ordered PtSe1.75S0.25 (P3m1) | mTASK | calculated band gap Eg 0.18 eV
MgZrAuZn (F-43m) | PBEsol+SOC | elastic tensor component C44 67.35 GPa | Poisson's ratio from the Hill-averaged bulk and shear moduli 0.327 | aggregate compressional wave velocity VP 4.406 km s⁻¹ | shear sound speed (polycrystalline) 2.235 km s⁻¹ | Debye temperature from elastic wave velocities 286.3 K
3R-WSe2 | rev-vdW-DF2 | average volume per atom 20.7 Å³ per atom [expt.: WSe2 (P63/mmc): volume 20.15 Å³/atom (diffraction)]
BiInF4 (C2/c), same cell size and shape as LuInF4 | HSE03+SOC | calculated lowest direct bandgap 2.042 eV
Mg3CdS3Se (Cm) | r2SCAN+D3(BJ) | electron effective mass 0.24 m₀
MgZr2Ge (P4/mmm) | SG4 | density of electronic states g(E) within roughly 0.2 eV on either side of the Fermi level 0.822 states/eV per atom | mean carrier speed at the Fermi energy 3.780 10⁵ m/s
ZnTe (P6422), +1.2% biaxial strain in the (11-20) plane | SevenNet-0+D3(BJ) (machine-learned potential) | average volume per atom 25.6 Å³ per atom [expt.: unstrained ZnTe (F-43m): volume 28.08 Å³/atom (diffraction)]
WCrB2 (Amm2) | RPA@r2SCAN | ΔHf -0.42 eV/atom
ordered CsZnAs0.25P0.75 (Imm2) | PBEsol | aggregate compressional wave velocity VP 3.848 km s⁻¹ | shear sound speed (polycrystalline) 2.294 km s⁻¹ | Debye temperature from elastic wave velocities 249.1 K
ordered AgIn0.5Ga0.5Se2 (I-42m) | r2SCAN | theoretical density 5.634 g/cm3 | average distance from each atom to its closest neighbor 2.509 Å | length of lattice vector a 5.789 Å | unit-cell parameter c 12.60 Å | mean bond length between the Ag site and its 4 nearest neighbours 2.643 Å
ordered CsSr0.5Ca0.5IBr2 (I4/mmm), same cell size and shape as Cs2SrMnI2Br4 | LAK | calculated band gap Eg 4.87 eV
ordered Hf0.2Ti0.8S0.8Se1.2 (P3m1), uniaxially strained by -1.2% along [1-100] | v2-sregTM | calculated band gap Eg 0.00 eV
MgO (P3m1) | rigid-ion Morse (force field) (remark: without LO-TO splitting) | highest-frequency Γ mode without LO–TO splitting 699 cm^-1 [expt.: MgO (rocksalt, Fm-3m): highest zone-centre phonon 396.5 cm⁻¹ (single crystal, 295 K, infrared reflectance)]
ordered Rb0.5Na0.5Mg0.75Zn0.25As (Fmm2) | HSE06 | average volume per atom 26.7 Å³ per atom
MnNi5 (P2/m) | WC | density of electronic states g(E) within roughly 0.4 eV on either side of the Fermi level 1.322 states/eV per atom | DOS spin polarization near EF -16.61 % | largest single-site spin moment (m_max) 3.117 μB
SO3 (Pnna) | r2SCAN (remark: without LO-TO splitting) | highest-frequency Γ mode without LO–TO splitting 952 cm^-1
La3YS6 (P3m1), -1% biaxial strain in the (11-20) plane | r2SCAN | average volume per atom 25.8 Å³ per atom
Ta2Nb (I4/mmm) | HSE06 | ΔHf 0.00 eV/atom
Sc4InGaN6 (P2/m) | r2SCAN | lowest Γ-point phonon frequency excluding acoustic modes (imaginary reported as negative) 92.66 cm^-1
SrZnSi2N4 (I-4) | PET-MAD-S 1.6 (machine-learned potential) | average volume per atom 11.8 Å³ per atom
KTlZn2F6 (Fm-3m) | optB88-vdW | incompressibility 77 GPa
Sc2SbAsO6 (R3m), +1.6% biaxial strain in the (10-10) plane, other dimensions held | r2SCAN | lowest Γ-point phonon frequency excluding acoustic modes (imaginary reported as negative) 73.56 cm^-1
Zr3Zn (Pmmm) | PBEsol | ΔHf -0.13 eV/atom
Cs2GeP2 (Ibam), (100) biaxial strain, ε = -3.6% | PBEsol | average volume per atom 31.8 Å³ per atom